Calculations on rhombohedral La$_{6}$Ag$_{3}$ZnIn$_{3}$Se$_{16}$ [R3c, #161] with r2SCANh yield a computed E$_{g}$^dir of 2.73 eV, a theoretical density of 5.98 g/cm^3 and an energy above the lowest-energy combination of other phases of 54 meV atom⁻¹. Calculations on tetragonal LiTlTe$_{2}$ [I$\bar{4}$2d, #122] with HSE06 yield a computed E$_{g}$^dir of 1.37 eV. With HSE06, we obtain for Pt3B2S6 [P6/m] a computed E$_{g}$^dir of 1.34 eV. Calculations on hexagonal LiBeSb [P6$_{3}$mc, #186] with HSE06 yield a computed E$_{g}$^dir of 1.77 eV and a bandgap calculated with spin–orbit coupling (SOC) of 1.13 eV. With HSEsol, we obtain for monoclinic Hg$_{2}$WO$_{4}$ [C2/c, #15] a computed E$_{g}$^dir of 3.29 eV, a bandgap calculated with spin–orbit coupling (SOC) of 2.98 eV, a theoretical density of 9.52 g/cm^3 and an energy above the lowest-energy combination of other phases of 11 meV atom⁻¹. Calculations on tetragonal Ag$_{2}$AlBO$_{4}$ [I$\bar{4}$, #82] with B3LYP yield a computed E$_{g}$^dir of 3.20 eV, a bandgap calculated with spin–orbit coupling (SOC) of 2.78 eV, a theoretical density of 5.88 g/cm^3 and an energy above the lowest-energy combination of other phases of 93 meV atom⁻¹. With HSE06, we obtain for rhombohedral MnPd$_{3}$O$_{8}$ [R$\bar{3}$m, #166] a computed E$_{g}$^dir of 3.21 eV, a bandgap calculated with spin–orbit coupling (SOC) of 3.20 eV, a theoretical density of 5.65 g/cm^3 and an energy above the lowest-energy combination of other phases of 127 meV atom⁻¹. With optB86b-vdW, we obtain for PrN [R3m] (remark: 4f levels left out) a computed E$_{g}$^dir of 0.38 eV. In the lab, PrN (Fm-3m) shows a smallest direct gap of 1.03 eV (optical absorption edge). With HSE06, we obtain for KUS3 [Cmcm] a computed E$_{g}$^dir of 2.05 eV and a bandgap calculated with spin–orbit coupling (SOC) of 1.77 eV. With r2SCAN, we obtain for tetragonal SrHo$_{2}$PtO$_{5}$ [P4/mbm, #127] (remark: 4f levels left out) a computed E$_{g}$^dir of 3.28 eV. Calculations on pyrochlore Y$_{2}$Hf$_{2}$O$_{7}$ [Fd$\bar{3}$m, #227] with HSE06 yield a computed E$_{g}$^dir of 4.80 eV and a bandgap calculated with spin–orbit coupling (SOC) of 4.72 eV. Calculations on monoclinic HgZn$_{2}$Be$_{7}$Te$_{10}$ [C2, #5] with HSE06 yield a computed E$_{g}$^dir of 2.69 eV. Calculations on orthorhombic ordered Cs$_{0.75}$K$_{0.25}$Se [Immm, #71] with HSE06 yield a computed E$_{g}$^dir of 1.90 eV. Calculations on monoclinic Se$_{8}$S [C2, #5] with HSE06 yield a computed E$_{g}$^dir of 1.90 eV. With HSE06, we obtain for tetragonal ordered InAs$_{0.5}$P$_{0.5}$ [I$\bar{4}$2d, #122] a computed E$_{g}$^dir of 0.91 eV. Calculations on triclinic Mo$_{2}$S$_{3}$ [P$\bar{1}$, #2] with HSE06 yield a computed E$_{g}$^dir of 0.48 eV. With HSE06, we obtain for trigonal Al$_{2}$OSe$_{2}$ [P$\bar{3}$m1, #164] a computed E$_{g}$^dir of 4.46 eV, a theoretical density of 3.16 g/cm^3 and an energy above the lowest-energy combination of other phases of 76 meV atom⁻¹. Calculations on tetragonal NbMoO$_{4}$ [P$\bar{4}$2$_{1}$m, #113] with r2SCAN+U yield a computed E$_{g}$^dir of 1.66 eV. With HSE06, we obtain for triclinic YTiRuO$_{6}$ [P1, #1] a computed E$_{g}$^dir of 2.47 eV and a bandgap calculated with spin–orbit coupling (SOC) of 2.37 eV. Calculations on Cs3AsTe3 [P213] with HSE06 yield a computed E$_{g}$^dir of 2.23 eV. Calculations on KNaLiAs [R3m] with HSE06 yield a computed E$_{g}$^dir of 0.80 eV. With HSE06, we obtain for orthorhombic Zn$_{3}$FeSe$_{4}$ [Pmm2, #25] a computed E$_{g}$^dir of 2.70 eV. Calculations on monoclinic Cu$_{2}$HgGeTeS$_{3}$ [Cm, #8] with HSE06 yield a computed E$_{g}$^dir of 0.85 eV. With HSE06, we obtain for Cs2Si2Te2S3 [P213] a computed E$_{g}$^dir of 3.01 eV. Calculations on rhombohedral (NO)(SO$_{3}$F) [R3m, #160] with HSE06 yield a computed E$_{g}$^dir of 2.37 eV. Calculations on double perovskite Ca$_{3}$WO$_{6}$ with HSE06 yield a computed E$_{g}$^dir of 4.98 eV, a theoretical density of 5.17 g/cm^3 and an energy above the lowest-energy combination of other phases of 21 meV atom⁻¹. Calculations on SrGa2TiN4 [P3121] with HSE06 yield a computed E$_{g}$^dir of 3.84 eV. Calculations on orthorhombic PbSn$_{2}$Te$_{3}$ [Cmc2$_{1}$, #36] with HSE06 yield a computed E$_{g}$^dir of 0.92 eV. With HSE06, we obtain for rhombohedral CaLuAgTe$_{3}$ [R3m, #160] a computed E$_{g}$^dir of 2.54 eV. With HSE06, we obtain for tetragonal ThTiO$_{4}$ [I4$_{1}$/a, #88] a computed E$_{g}$^dir of 5.56 eV. With HSE06, we obtain for CuSbTeS [Pnma] a computed E$_{g}$^dir of 1.02 eV, a bandgap calculated with spin–orbit coupling (SOC) of 0.78 eV, a theoretical density of 5.74 g/cm^3 and an energy above the lowest-energy combination of other phases of 34 meV atom⁻¹. With HSEsol, we obtain for tetragonal CuNiO$_{2}$ [I4$_{1}$/amd, #141] a computed E$_{g}$^dir of 2.57 eV, a theoretical density of 7.06 g/cm^3 and an energy above the lowest-energy combination of other phases of 73 meV atom⁻¹.